DFT results

At the PBE+U level, HgGd2Si3 [P6/mmm] shows a cell length a of 8.403 Å and a c-axis lattice parameter of 4.143 Å.
According to DFT (PBEsol), HfZrO4 [I41/a] has a total energy with respect to the Pban structure of 0.140 meV per atom.
According to DFT (PBE), TiZrBiKO6 [Cm] has an average volume per atom of 17.5 Å3/atom.
At the DFT-LDA level, TiSi3Ge4 [P-43m] shows an arithmetic mean of the Voigt and Reuss shear moduli of 20.76 GPa, a Hill Young's modulus EH of 57.16 GPa, a C11 of 102.2 GPa, a C12 of 65.05 GPa and a C44 of 22.34 GPa.
According to DFT (PBE), La2ScRuO6 [P4/mmm] has a DOS near EF (about ±0.2 eV) of 0.293 states/eV per atom.
According to PET-OMAD-S+D3(BJ) (machine-learned potential), tin(II) oxide (SnO) [Pmn21] (uniaxial strain ε = +2% along [001]) (remark: doubtful: it relaxed to a cell whose proportions differ from the given one's by over 8%) has an average volume per atom of 16.7 Å3/atom. In experiments on unstrained SnO (P4/nmm), the volume is 18.13 Å³/atom (296 K, diffraction).
According to DFT (PBEsol), BaSr2Zr3O9 [P-3m1] has an electron effective mass of 0.50 mₑ.
At the DFT (PBE) level, zinc metagermanate (ZnGeO3) [Cm] shows a formation energy per atom of -1.39 eV atom⁻¹.
At the RPBE level, PbSnGe2 [R3m] (uniaxial strain ε = +0.5% along [0001]) shows a DOS near EF (about ±0.2 eV) of 0.145 states/eV per atom, a strain energy per atom of 0.178 meV per atom and a σ (uniaxial, tension positive) of 0.314 GPa.
According to DFT (PBE), AlIn2As2Sb [Imm2] (uniaxial strain ε = +1.2% along [001]) has an average volume per atom of 29.9 Å3/atom.
At the HSE06@PBE level, ZnPbS2 [R3m] shows a calculated smallest direct gap of 2.238 eV.
According to DFT-LDA, Zr5SSe9 [P3m1] (remark: doubtful: it includes the strain energy of another functional's geometry) has a formation energy per atom of -1.42 eV atom⁻¹.
According to rev-vdW-DF2, GeSi3C3Sn [P3m1] (at a pressure of 3 GPa) has an average volume per atom of 13.9 Å3/atom.
At the HSE06@PBE level, a sheet of moly disulfide (MoS2) (in-plane uniaxial ε = -0.8%, ⊥ shortest lattice translation) shows a VBM depth below vacuum of 6.07 eV.
At the RPBE level, PdRuGe2 [Pmn21] shows an average volume per atom of 15.9 Å3/atom.
At the PBE0 level, Sn5Si3 [P-43m] shows a calculated smallest direct gap of 1.046 eV.
According to PBE+D3(BJ), SnHgBa2H8 [P4mm] has an average volume per atom of 14.1 Å3/atom.
At the PET-MAD-S 1.6 (machine-learned potential) level, PdTiSi2 [Pmn21] (uniaxial strain ε = -1% along [001]) shows an average volume per atom of 14.2 Å3/atom.
At the r2SCAN meta-GGA level, Zn2SeTe [P3m1] shows an electron effective mass of 0.13 mₑ.
According to PBE+D3, NaLi3C2O6 [C2/m] (at 4 GPa) has an electron effective mass of 1.54 mₑ.
At the DFT (PBE) level, TiSSe [Imm2] (remark: doubtful: it includes the strain energy of another functional's geometry) shows a formation energy per atom of -1.11 eV atom⁻¹.
At the DFT (PBEsol) level, GaCsTe2 [C2/c] (-2% equibiaxial strain in (010)) shows a cell length a of 11.59 Å, a lattice constant b of 12.07 Å, a c-axis lattice parameter of 17.50 Å, a mass density of 5.037 g/cm^3, a mean nearest-neighbour distance of 2.897 Å and a shortest bond length from Ga to its first coordination sphere of 2.601 Å.
According to DFT (PBE), calcium iridate (CaIrO3) [I4/mcm] has a mass density of 7.730 g/cm^3, a mean nearest-neighbour distance of 2.076 Å, a cell length a of 5.564 Å, a c-axis lattice parameter of 7.780 Å and a mean Ir-site bond distance (CN = 6) of 2.020 Å.
According to optB88-vdW, SnTaSr2O6 [P4/mmm] has an average volume per atom of 14.2 Å3/atom.